NiAl4Si in No. 123 | PET-OMat-S (machine-learned potential) | volume: 16.5 Å³/atom
NaLi2ScP2 in No. 164 | hybrid DFT (HSE06) | volume: 16.7 Å³/atom
ordered Mg0.5Zn0.5SnAs2 in No. 82 | DFT (PBEsol) (remark: doubtful) | lattice thermal conductivity along the c axis at 300 K: 9.607 W/(m K)
Ga2GeS in No. 122 | DFT (PBEsol) | elastic constant C44: 44.45 GPa | Poisson's ratio (Hill average): 0.265 | longitudinal speed of sound in a polycrystal: 4.837 km/s | transverse speed of sound in a polycrystal: 2.736 km/s | elastic Debye temperature: 323.8 K
B2 VRu in Pm-3m | WC | energy of formation: -0.22 eV/atom
Ir4Bi4TeSe3 in R3 | DFT (PBEsol) | mean electron mass: 0.38 m_e
Co2Sn3Pb in No. 42 | PBEsol+DMFT | largest lasting moment of a d shell in the paramagnet: 0.218 μB | largest instantaneous moment of a d shell: 1.411 μB | mass enhancement of the quasiparticles: 1.408
SnGe5 in No. 44, +3% biaxial strain in the (010) plane | GFN1-xTB (tight binding) | energy relative to the unstrained cell: 17.44 meV/atom | mean in-plane stress, positive in tension: 3.469 GPa
ordered Ag2AuTa0.5Nb0.5S4 in No. 115, -2% biaxial strain in the (001) plane | r2SCAN+SOC | volume: 26.2 Å³/atom
MgHfIrAl in No. 216 | mBEEF | volume: 15.9 Å³/atom
CdZn2SeTe2 in No. 3, -1.2% uniaxial strain along [010] | DFT-LDA | lowest optical phonon at the zone centre (negative if imaginary): 18.88 cm⁻¹
NiCuIn4 in No. 97 | hybrid DFT (HSE06) | calculated band gap: 0.00 eV
TiAlSb in No. 129, on the lattice of TiGaSb | hybrid DFT (HSE06) | density of states within about 0.2 eV of the Fermi level: 0.658 states/eV per atom
HfV2S4Se2 in P-3m1, on the lattice of HfZr2S4Se2 | r2SCAN+D3(BJ) | density of states within about 0.2 eV of the Fermi level: 0.456 states/eV per atom | spin polarisation near the Fermi level: 76.75 % | largest spin moment on one atom: 1.497 μB
AlN in Fm-3m | DFT-LDA | volume: 8.1 Å³/atom; vs observed: AlN (P63mc): volume = 10.43 Å³/atom (diffraction)
Zr2PtNiGe2 in P-4m2, on the lattice of Ti2PtNiGe2 | DFT (r2SCAN) | calculated band gap: 0.54 eV
ordered BeCd0.5Zn0.5Te2 in No. 156 | GAM | calculated band gap: 1.13 eV
Al2S3 (dialuminum trisulfide) in No. 9 | AM05 | volume: 21.8 Å³/atom
HfRh2Cu in No. 225 | DFT (PBEsol) | lowest optical phonon at the zone centre (negative if imaginary): 154.4 cm⁻¹ | electron-phonon coupling constant λ: 0.593 | electrons' mean free path at 300 K: 3.135 nm
Ta2TiCo9 in No. 164, +3% biaxial strain in the (0001) plane, other dimensions held | mBEEF | density of states within about 0.4 eV of the Fermi level: 0.793 states/eV per atom
BaSrCa2Cu in No. 123 | r2SCAN+SOC | calculated band gap: 0.00 eV
CaMgC2N4 in No. 10 | revTPSS (remark: doubtful: it includes the strain energy of another functional's geometry) | energy of mixing from MgCN2 and CaCN2 in the R-3m structure: 27.39 meV/atom
Ba2SbBr in P4/mmm | DFT (PBEsol) | lowest optical phonon at the zone centre (negative if imaginary): 33.43 cm⁻¹
trigonal silver fulminate (AgNCO) in R-3 | DFT (r2SCAN) | static permittivity: 6.4
Sc2Se3 (scandium sesquiselenide) in No. 12 | GAM (remark: doubtful) | mean electronic relative permittivity: 9.551 | long-wavelength refractive index (mean over directions): 3.090
ZrNbB4 in No. 51, 2 + 2 superlattice | DFT (PBEsol) | phonon-limited resistivity at 300 K: 12.0 μΩ cm
LaTeO in No. 139 | PET-OMAD-S+D3(BJ) (machine-learned potential) | shear modulus (Hill average): 30.35 GPa | Young's modulus (Hill average): 77.68 GPa | elastic constant C11: 113.5 GPa | elastic constant C12: 50.51 GPa | elastic constant C13: 18.77 GPa | elastic constant C33: 126.6 GPa
Sr3SbBr3 in No. 221 | DFT-LDA | hole mass (harmonic mean over directions): 0.308 m_e
NaCuC2 in No. 123, -1% uniaxial strain along [100] | DD-r2SCANH | calculated band gap: 2.52 eV
MnCuZn6 in No. 123, -1% biaxial strain in the (001) plane | DFT (r2SCAN) (remark: without LO-TO splitting) | top optical phonon: 225 cm-1
ordered Ba2Mg0.5Cd0.5Bi2 in No. 8 | SevenNet-l3i5 (machine-learned potential) | energy of formation: -0.80 eV/atom
NiSi (nickel monosilicide) in No. 59 | r2SCAN+SOC | volume: 11.2 Å³/atom; vs observed: NiSi (Pnma): volume = 12.15 Å³/atom (diffraction)